Simulation summary

MN15-L run on ThCr2Si2-type LaCo2P2 finished: net moment = 0.50 μB per atom [lab value: net moment 0.184 μB/atom (at 2 K, from Arrott plots of the magnetisation, on a single crystal)]
OFR2 run on Hf2PtH2 in I4/mmm finished: density of states within about 0.2 eV of the Fermi level = 0.629 states/eV per atom
BLYP run on magnesium selenate in I-4 finished: volume = 19.1 Å³ per atom
PET-OMat-S (machine-learned potential) run on Tl2In3P3S3 in Pm finished: energy of formation = -0.18 eV per atom
BEEF-vdW run on CuIn2 in Fm-3m (remark: without LO-TO splitting) finished: top optical phonon = 134 cm⁻¹
TASK run on CaAl4As4Se in R3m finished: hole mass (harmonic mean over directions) = 0.434 m_e
LDA run on Ge3Si2C in P3m1 finished: elastic Debye temperature = 484.1 K
PET-MAD-S 1.6 (machine-learned potential) run on In4NSb3 in P3m1 finished: lowest optical phonon at the zone centre (negative if imaginary) = 26.74 cm⁻¹